According to r2SCAN+U, Cu1 O8 P2 V1 (P-1, #2) (remark: with a line 86% as strong at 888 cm⁻¹) has a frequency of the most intense infrared-active mode of 933 cm-1.
At the HSE06, on the structure from r2SCAN, of the electrons alone, at long wavelengths level, CuV2O6 (P-1) shows a Δn of 0.154 and an optical index n of 2.122.
According to BSE on r2SCAN, CuBC4N4 (P-43m) has a C K-edge linear dichroism of 0.00 Mb and an energy of the first C K-edge peak below the conduction band minimum (BSE) of 4.4 eV.
Experiment gives Cu3AsS4 (Pmn21) a volume of 18.46 Å³/atom (diffraction). According to r2SCANh, Cu3AsS4 (I-42m) has an average volume per atom of 18.1 Å3/atom.
According to r2SCAN+U, La2 Ni1 O4 (Cmce, #64) has a ΔEf of -3.04 eV atom⁻¹.
According to r2SCAN, Sc6 Te2 Zn1 (P-62m, #189) has an average volume per atom of 22.3 Å3/atom.
According to G0W0@r2SCAN, O5 Ta1 V1 (Pnma, #62) has a G0W0 Fermi surface complexity factor for electrons of 1, an electron effective mass m* from single-shot GW along the axis of smallest mass of 0.67 mₑ, a largest principal electron effective mass (G₀W₀) of 0.95 mₑ, an assured G₀W₀ conduction-band complexity factor of 1 and an assured conduction-band density of states effective mass in the G0W0 approximation of 0.81 mₑ.
Experimentally, BPO4 (I-4) has a density of 2.804 g/cm³ (tetragonal, X-ray density, grown by chemical transport). According to r2SCAN0, cristobalite-type BPO4 has a calculated direct gap Eg^dir of 11.02 eV, a density ρ of 2.81 g/cc and an energy relative to competing phases of -200 meV per atom.
At the r2SCAN, harmonic level, ordered Mg0.2Zn0.8O (C2/m, #12) (element: O) shows a lowest Γ-point optical phonon frequency (r2SCAN, negative if imaginary) of 127 cm-1, a maximum Γ-point phonon frequency ω_max (r²SCAN, no non-analytic term correction) of 530 cm-1, a lowest r2SCAN phonon frequency at zone-boundary points q = G/2 (negative if imaginary) of 84 cm-1, a wavenumber of the largest imaginary mode at the r²SCAN level (written as negative, 0 if absent) of 0 cm-1, a maximum phonon frequency (r2SCAN) of 591 cm-1 and a first moment of the normalized r2SCAN phonon density of states of 295 cm-1.
According to r2SCAN, Co9Ge4B2 (I-42m) has a shear modulus G of 94 GPa and an E of 244 GPa.
At the r2SCAN level, CaB2C2 (I4/mcm) shows a κL along a at 300 K (BTE, r2SCAN) of 45.40 W m-1 K-1, a phonon thermal conductivity along b at 300 K from r²SCAN Boltzmann transport calculations of 45.40 W m-1 K-1, a lattice contribution to the c-axis thermal conductivity at 300 K from Boltzmann transport theory at the r2SCAN level of 14.42 W m-1 K-1, a thermal-conductivity-weighted median phonon mean free path at 300 K from r2SCAN BTE calculations of 27.3 nm, a r2SCAN-BTE orientationally averaged lattice thermal conductivity at 300 K in the isotopically pure limit of 39.23 W m-1 K-1 and a four-phonon contribution to the total scattering rate of heat-carrying phonons at 300 K (BTE, r2SCAN) of 7.0 %.
At the r2SCAN level, SrCuScTe3 (Pnma) shows a density ρ of 5.71 g/cc, an energy relative to competing phases of -3 meV per atom and a cohesive energy per atom of 4.06 eV atom⁻¹.
According to r2SCAN, a (120) slab of ordered Ga0.5Al0.5N (Pna21, #33) has an ionization potential (IP) of 5.82 eV.
At the r2SCAN+rVV10, harmonic level, Mg2ZnAs2 (P3m1) (element: Mg) shows a lowest Γ-point optical phonon frequency (r2SCAN, negative if imaginary) of 96 cm-1, a maximum Γ-point phonon frequency ω_max (r²SCAN, no non-analytic term correction) of 310 cm-1, a lowest r2SCAN phonon frequency at zone-boundary points q = G/2 (negative if imaginary) of 48 cm-1, a wavenumber of the largest imaginary mode at the r²SCAN level (written as negative, 0 if absent) of 0 cm-1, a maximum phonon frequency (r2SCAN) of 327 cm-1 and a first moment of the normalized r2SCAN phonon density of states of 171 cm-1.
According to HSE06, Bi2 Ge2 S5 (P-3m1, #164) has a calculated direct gap Eg^dir of 1.09 eV.
According to r2SCAN, from the Fermi surface, SnTa2Se4 (Imm2) has a mean plasma frequency of 2.13 eV.
According to r2SCAN, As1 Tl12 (Im-3, #204) has an average volume per atom of 30.2 Å3/atom.
According to r2SCAN, a (101) slab of Cu1 Ge1 In1 Se4 (I-4, #82) (remark: may be polar) has a surface energy of 0.46 J m⁻².
At the r2SCAN level, V3Au2 (I4/mmm) shows a majority-minus-minority spin polarisation of the current of 0.00 %, a minimum plasma frequency over all directions of 2.75 eV, a largest principal value of the plasma frequency tensor of 4.07 eV, a ρ0λ of 13.2 10⁻¹⁶ Ω m², a best-axis resistivity scaling figure of merit ρ0 × λ of 10.7 10⁻¹⁶ Ω m² and a resistivity–mean free path product along the least favorable axis of 24.2 10⁻¹⁶ Ω m².
At the r2SCAN level, Ag2SiSe3 (Cc) shows a total magnetic moment per atom of 0.00 Bohr magnetons per atom.
According to r2SCAN+rVV10, Rb2Mg2Te3 (C2/c) has a ΔEf of -1.18 eV atom⁻¹.
At the r2SCAN+rVV10 level, a (100) slab of Na2 O1 S2 Si1 (Cmc21, #36) shows a surface energy of 0.26 J m⁻².
At the r2SCAN+rVV10 level, Ga2Si2O7 (C2/c) shows an average volume per atom of 10.9 Å3/atom.
At the r2SCAN+rVV10 level, Ba1 Ca1 P2 Zn1 (Cmc21, #36) shows a total magnetic moment per atom of 0.00 Bohr magnetons per atom.
As measured, CdS (P63mc) has a band gap of 2.5 eV (wurtzite). According to HSE06, wurtzite CdS has a calculated energy gap of 2.23 eV.
According to r2SCAN, a (0001) slab of Al6 Gd2 Pt1 Si4 (R-3m, #166) has a surface energy of 0.95 J m⁻².
At the r2SCAN level, Ba2 Mg1 O6 Re1 (Fm-3m, #225) shows a ΔEf of -2.71 eV atom⁻¹.
According to r2SCAN, a (001) slab of La1 Rb1 Se4 (P4/nbm, #125) has a surface energy of 0.32 J m⁻².
At the r2SCAN level, ZrAgZn (P63/mmc) shows an unscreened plasma frequency ωp from the r²SCAN functional of 4.68 eV, a 300 K resistivity of 8-nm-wide square nanowires calculated with the r²SCAN functional of 17.3 μΩ·cm, a r2SCAN electron-phonon resistivity at 77 K in the Ziman approximation of 6.01 μΩ·cm, a Drude relaxation time at 300 K of 6.78 fs, a phonon-limited temperature coefficient of resistivity α (r2SCAN, 300 K) of 0.351 % per K and a resistivity anisotropy ρ_max/ρ_min (r2SCAN) of 6.07.
According to r2SCAN0, Dy2 O4 Sr1 (Pnma, #62) (remark: 4f levels left out) has a calculated energy gap of 6.35 eV.
At the Meep, on r2SCAN level, BaGdO2 (R-3m) shows an image contrast of the mask's dense lines of 99.9 % and a mask ΔBF between two pitches of 15.6 nm.
According to HSE06, Bi1 Na5 O5 (C2/m, #12) has a calculated energy gap of 2.46 eV.